Calculations on Ag3SbO4 [P4_122] with hybrid DFT (HSE06) yield a calculated least direct gap of 1.46 eV. Calculations on Mg2VO3 [Immm] with hybrid DFT (HSE06) yield a calculated least direct gap of 3.36 eV, a density of 4.30 g/cm³ and an energy above competing phases of 0 meV/atom. With hybrid DFT (HSE06), we obtain for SrLaGa3O7 [Cmm2] a calculated least direct gap of 5.04 eV and a calculated band gap with spin-orbit coupling of 5.04 eV. Calculations on ScAlSe3 [C2/m] with hybrid DFT (HSE06) yield a calculated least direct gap of 1.97 eV and a calculated band gap with spin-orbit coupling of 1.89 eV. With hybrid DFT (HSE06), we obtain for Ca3SnSe4 [P2/c] a calculated least direct gap of 2.81 eV and a calculated band gap with spin-orbit coupling of 2.62 eV. When SrCu2O2 (I41/amd) is measured, the band gap is 3.34 eV (polycrystal, spectroscopic ellipsometry). Calculations on SrCu2O2 [I41/amd] with hybrid DFT (HSE06) yield a calculated least direct gap of 3.14 eV. Calculations on NaLiCdSiTe4 [I-4] with HSE06+D3 yield a calculated least direct gap of 2.79 eV, a calculated band gap with spin-orbit coupling of 2.02 eV, a density of 4.70 g/cm³ and an energy above competing phases of 35 meV/atom. With DFT (r2SCAN), we obtain for Ca5V4O15 [P1] a calculated least direct gap of 3.00 eV. Calculations on MgZn2As2 [P-3m1] with hybrid DFT (HSE06) yield a calculated least direct gap of 1.48 eV, a calculated band gap with spin-orbit coupling of 0.59 eV, a density of 5.26 g/cm³ and an energy above competing phases of -19 meV/atom. Calculations on SrSc2Se4 [P2/m] (ISPIN = 1) with HSEsol yield a calculated least direct gap of 1.48 eV and a density of 4.43 g/cm³. Calculations on Li2Mg2O3 [R-3m] with hybrid DFT (HSE06) yield a calculated least direct gap of 6.64 eV. Calculations on Hf2NbO2N3 [Cmcm] with hybrid DFT (HSE06) yield a calculated least direct gap of 2.58 eV, a calculated band gap with spin-orbit coupling of 2.59 eV, a density of 8.09 g/cm³ and an energy above competing phases of 33 meV/atom.